{"formula": "AuAl", "sg": "P21/m", "xc": "mBEEF", "DOS within ~0.2 eV of E_F [states/eV per atom]": 0.225}
{"formula": "Ag4Pb", "sg": "R-3m, #166", "xc": "GGA-PBEsol", "calculated band gap [eV]": 0.0}
{"formula": "antiperovskite Co4N", "case": "+2.25% isotropic strain within the (001) plane", "xc": "AM05", "net magnetic moment μ [μB/atom]": 1.2}
{"formula": "LaLiCu2Ni2", "sg": "P-3m1, #164", "case": "+2% isotropic strain within the (10-10) plane", "xc": "GGA-PBEsol", "DOS within ~0.2 eV of E_F [states/eV per atom]": 0.520, "strain energy [meV/atom]": 3.765, "average in-plane stress (tensile positive) [GPa]": 2.096}
{"formula": "Ba2AuN", "sg": "R3m, #160", "xc": "B1WC", "calculated smallest valence-to-conduction band gap at the same k-point [eV]": 1.568, "ΔE relative to R-3m [meV/atom]": -0.36}
{"formula": "D0a Cu3Ti", "xc": "BEEF-vdW", "mean atomic volume [Å³ per atom]": 13}
{"formula": "CdZnSSe", "sg": "R3m", "case": "on the lattice of MgZnSSe", "xc": "GGA-PBEsol", "frequency of the lowest Γ-point optical mode (negative values denote imaginary frequencies) [1/cm]": 41.73}
{"formula": "Mn3ZnC2", "sg": "P6_3/mmc, #194", "case": "non-spin-polarized", "xc": "LDA", "remark": "doubtful: it includes the strain energy of another functional's geometry", "E − E_FM (FM-initialized reference) [meV per Mn atom]": 62.89}
{"formula": "Ag7Cu", "sg": "R-3m, #166", "case": "-2% isotropic strain within the (0001) plane", "xc": "GGA-PBEsol", "mean atomic volume [Å³ per atom]": 16}
{"formula": "Pt2Al3", "sg": "P63/mmc", "case": "at 6 GPa", "xc": "HSE", "DOS within ~0.2 eV of E_F [states/eV per atom]": 0.334}
{"formula": "Ni", "sg": "Fm-3m", "xc": "r²SCAN", "C12 [GPa]": 169.9, "C44 [GPa]": 144.3, "maximum atom-resolved spin moment [μB]": 0.753, "polycrystalline Poisson's ratio ν (Hill average)": 0.288, "isotropic aggregate V_P [km s⁻¹]": 6.194, "v_t (polycrystal) [km s⁻¹]": 3.378, "measured": "C12 = 147.3 GPa (cubic, single crystal, 298 K), C44 = 124 GPa (single crystal, resonant frequency in saturating field), ordered moment = 0.6 μB (fcc, for Ni, 0 K, neutron diffraction), Poisson's ratio = 0.306 (293 K), longitudinal speed of sound = 5.63 km/s (293 K, isotropic solid), transverse speed of sound = 3.13 km/s (polycrystal)"}
{"formula": "Sr2IrO4", "sg": "I4/mmm, #139", "xc": "RPA@r2SCAN", "ΔE_f [eV/atom]": -2.1}